How well do first-principles methods describe KAlH4 (I41/a)?

Volume
- calculated, HSE06 hybrid DFT: 15.35 Å³/atom
- calculated, r2SCAN meta-GGA: 15 Å³/atom
- calculated, DFT (PBE): 15.61 Å³/atom
- calculated, r2SCAN+rVV10: 14.59 Å³/atom
- lab: 15.62 Å³/atom (diffraction)